Crystal; Space group; Theory; Result; measured
Ti2CN; P63/mmc; r2SCAN; "density 5.06 g/cm³; energy above competing phases 129 meV/atom; cohesive energy 6.82 eV/atom; states at Fermi level 0.33 per eV per atom"; -
Ca2PF; Pmmn; r2SCAN; volume 21 Å³ per atom; -
Cd2O(OH)2; P-3m1; r2SCAN; net moment 0.0 μB per atom; -
ScTaNi2Si2; Pmn21; r2SCAN with spin-orbit coupling; mean spin splitting at the Fermi level in r2SCAN 25 meV; -
potassium thiocyanate; Ima2; r2SCAN; energy of formation -0.5 eV per atom; KSCN (Pbcm): formation enthalpy -47 kcal/mol (298 K)
cubic perovskite CsCdF3; Pm-3m; r2SCAN; static permittivity 8; -
Cs2TlAgF6; Fm-3m; HSE06; calculated band gap 2.4 eV; -
strontium chloride; Pnma; r2SCAN+rVV10; volume 29 Å³ per atom; SrCl2 (Fm-3m): volume 28.30 Å³/atom (diffraction)
titanium carbide; P63/mmc; r2SCAN; energy of formation -0.8 eV per atom; TiC (NaCl type, Fm-3m): formation enthalpy -0.95401 eV/atom (298 K)
CaTl3F; P4/nmm; r2SCAN+rVV10; volume 24 Å³ per atom; -
AcPdBi; P63mc; r2SCAN; energy of formation -1.0 eV per atom; -
Ti2TcB2; P4/mbm; r2SCAN; "phonon-limited resistivity at 300 K along the best direction 5.75 μΩ cm; ratio of the highest to the lowest resistivity by direction 3.63; phonon-limited resistivity at 77 K by Ziman's formula in r2SCAN 0.51 μΩ cm; rise of the phonon-limited resistivity with temperature at 300 K in r2SCAN 0.466 % per K; Drude lifetime of the electrons at 300 K in r2SCAN 28.3 fs; plasma energy in r2SCAN 3.94 eV"; -